Computed values

According to r²SCAN, the (110) surface of Mn3Fe2SiC in Fd-3m has a surface energy γ of 2.13 J m⁻².
According to r²SCAN, the Sc-Pt-Ga compound ScPtGa in Pnma has a bulk modulus B of 135 GPa.
At the r2SCAN+U level, Zn₂VO₉P₂ in I4cm shows a largest site-resolved magnetic moment of 0.72 μ_B, a magnetisation μ_0M of 0.00 T and a ferromagnetic stabilization energy relative to the lowest competing magnetic order of -1 meV per magnetic atom. When it is measured, the ordered moment is 0.66 μB (for V, 1.5 K, neutron powder diffraction).
At the r²SCAN level, Pd₂ZnSiO₅ in P2/m shows an atomic volume of 12.3 Å^3/atom.
According to r²SCAN, AlB₈ (aluminum boride) in R3̄m has a theoretical density of 2.88 g/cm^3, an energy above the lowest-energy combination of other phases of 298 meV atom⁻¹, an E_coh per atom of 5.64 eV/atom and a total density of states (TDOS) at E_F of 0.08 per eV per atom.
According to r²SCAN, Zn₃BN₃ in Pnma has a theoretical density of 5.07 g/cm^3, an energy above the lowest-energy combination of other phases of 61 meV atom⁻¹ and an E_coh per atom of 3.92 eV/atom.
At the an optimally tuned hybrid (PBE-based) level, lithium tetraiodoindate in P2₁/c shows an optimally tuned short-range exact-exchange fraction of 45.4 % and a quadratic spread of the Wannier function used to tune the functional of 2.32 Å².
At the r²SCAN level, CdHf2O5 in Cmcm shows a bulk modulus B of 169 GPa.
According to r²SCAN, Ca2PdZrO6 in P21 has an atomic volume of 12.2 Å^3/atom.
According to r²SCAN, the Zr-Nb-Al compound ZrNbAl in Cmmm has a theoretical density of 6.26 g/cm^3, an energy above the lowest-energy combination of other phases of 66 meV atom⁻¹, an E_coh per atom of 5.56 eV/atom and a total density of states (TDOS) at E_F of 0.98 per eV per atom.
At the r²SCAN level, Ti₃BC₂ in Cmcm shows a theoretical density of 4.74 g/cm^3, an energy above the lowest-energy combination of other phases of 46 meV atom⁻¹, an E_coh per atom of 6.87 eV/atom and a total density of states (TDOS) at E_F of 0.28 per eV per atom.
At the r²SCAN level, Ag2Zn2O5 in P-3m1 shows a theoretical density of 6.66 g/cm^3, an energy above the lowest-energy combination of other phases of 176 meV atom⁻¹, an E_coh per atom of 3.17 eV/atom and a total density of states (TDOS) at E_F of 0.34 per eV per atom.
At the r2SCAN+U+rVV10 level, CuFeGaRhO5 in Cmc21 shows a modulus of elasticity in shear of 50 GPa and a Young's modulus of 135 GPa.
At the r2SCAN+rVV10 level, Mg₂(CH₂O₂N)(BO₃) in P2₁ shows a theoretical band gap of 5.04 eV.
At the r2SCAN+U level, Zn2V4O9 in P-1 shows a net magnetization of 0.40 Bohr magnetons per atom.
At the r2SCAN+U level, MnFe₂IrO₆ (manganese iron iridium oxide) in Ibca shows a net magnetization of 0.40 Bohr magnetons per atom.
At the r2SCAN+rVV10 level, Y₂SbO₅ in P1 shows a net magnetization of 0.00 Bohr magnetons per atom.
At the r2SCAN+U level, YMnO3 in P63cm (remark: the magnetic order is undecided) shows a net magnetization of 0.27 Bohr magnetons per atom. In experiments on YMnO3 (hexagonal, P63cm), the saturation moment per atom is 0.04 μB (in a saturating field, average per Mn over oxygen-deficient strained film on Al2O3 with coexisting ferromagnetic and antiferromagnetic regions, SQUID magnetometry).
According to r2SCAN+rVV10, Hf₂MoO₇ (hafnium molybdenum oxide) in P2₁/m has a theoretical density of 6.11 g/cm^3, an energy above the lowest-energy combination of other phases of 128 meV atom⁻¹ and an E_coh per atom of 6.96 eV/atom.
At the r²SCAN level, FeCuSb (iron copper antimonide) in R3m shows a theoretical density of 7.60 g/cm^3, an energy above the lowest-energy combination of other phases of 217 meV atom⁻¹, an E_coh per atom of 3.48 eV/atom and a total density of states (TDOS) at E_F of 0.50 per eV per atom.
At the r²SCAN level, the (100) barium sulfate surface in P4̄3m (remark: perhaps lowered by a distortion) shows a surface energy γ of 2.21 J m⁻².
According to the learned potential PET-MAD, at its own relaxed structure and not DFT's, Hf₄B₂O₁₁ in C2/c has a volume after relaxation with a machine learning potential of 10.99 Å^3/atom, a formation energy from a machine learning potential at its own optimized geometries of -3.407 eV/atom and an energy relative to competing phases from a machine-learning potential at its own optimized geometries of 46 meV atom⁻¹.
According to r²SCAN, the (10-17) surface of NaAl(CO3)2 in R-3 has a surface energy γ of 0.56 J m⁻².
According to r²SCAN, Ca₃Hf₂O₇ (calcium hafnium oxide) in Cmc2₁ has a modulus of elasticity in shear of 79 GPa and a Young's modulus of 201 GPa.
According to r²SCAN, the (112) ordered Cs₂SbI₀.₅Br₀.₅Cl₅ surface in Cmmm (terminated at a different atomic plane) has a surface energy γ of 0.16 J m⁻².
According to r²SCAN, V3MnO in P4/mmm has a ΔE_f of -0.81 eV/atom.
At the r2SCAN+U level, tetragonal copper ferrite shows a modulus of elasticity in shear of 70 GPa and a Young's modulus of 186 GPa. As measured, CuFe2O4 (phase not stated) has a Young's modulus of 150 GPa (298 K, approximate).
At the HSE06+D3 level, SbAsS₃ in Pnma shows a ΔE_f of -0.20 eV/atom.
At the r2SCAN+DMFT at 600 K with a fixed double counting, paramagnetic level, CrHfTe₄ (chromium hafnium telluride) in P2/m shows a theoretical paramagnetic-phase band gap from dynamical mean-field theory of 0.0 eV, a largest equal-time local moment ⟨m_z²⟩^(1/2) from dynamical mean-field theory (DMFT) of 3.42 μ_B and a maximum persistent local magnetic moment along one axis in the paramagnetic state (DMFT) of 3.17 μ_B.
At the r²SCAN level, the (110) ScCa₄AsS₄ surface in I4/mmm shows a surface energy γ of 0.54 J m⁻².
At the r²SCAN level, the Dy-Pt-Au compound DyPtAu in P6̄2m shows a theoretical density of 15.15 g/cm^3, an energy above the lowest-energy combination of other phases of 33 meV atom⁻¹ and a total density of states (TDOS) at E_F of 0.41 per eV per atom.
At the r2SCAN with spin-orbit coupling, self-consistent level, the Hf-Fe-Co compound Hf₄Fe₇Co in P3̄m1 shows a MCA constant K from self-consistent r2SCAN calculations of 1.94 MJ/m³ and a self-consistent r2SCAN magnetic anisotropy energy per magnetic atom of 0.262 meV.